Crystal; Symmetry; System; Theory; Remark; Result; lab value
marcasite-type RuSb₂; -; -; PET-MAD-S 1.6 (machine-learned potential); -; volume 21.6 Å³ per atom; volume = 21.05 Å³/atom (diffraction)
ordered Hg₀.₅Zn₀.₅Se; P3m1; -; LDA; -; softest optical mode frequency at q = 0 (negative if unstable) 30.98 1/cm; -
BeO₄W; F4̄3m; -; SCAN; doubtful; hole effective mass (harmonic mean over directions) 2.263 m_0; -
rocksalt CsF; Fm3̄m; at 1 GPa; PBE; without LO-TO splitting; maximum zone-center phonon frequency (no LO-TO splitting) 115 1/cm; CsF (Fm-3m): highest zone-centre phonon = 127 cm⁻¹ (film, far-infrared transmission)
Mg₂Si₂Sr; P3̄m1; -; PET-OMAD-S (machine-learned potential); without LO-TO splitting; maximum zone-center phonon frequency (no LO-TO splitting) 268 1/cm; -
Ag; -; -; PBE; -; DOS near E_F (about ±0.4 eV) 0.302 states/eV per atom; -
shandite-type Ni₃S₂Sn₂; R3̄m; +1.2% uniaxial strain along [0001]; PBEsol; -; "300 K lattice-scattering resistivity in the basal plane 37.04 micro-ohm cm; phonon-induced electrical resistivity in the c direction at room temperature 85.03 micro-ohm cm; λ 0.424; mean free path of electrons at room temperature 5.420 nm"; unstrained Ni3S2Sn2 (R-3m): resistivity = 40 μΩ cm (polycrystal, 98% dense, 300 K, Linseis LSR3-800)
InTe; Fm3̄m; -1% biaxial strain in the (111) plane; PBEsol; -; volume 28.9 Å³ per atom; unstrained InTe (Fm-3m): volume = 29.22 Å³/atom (diffraction)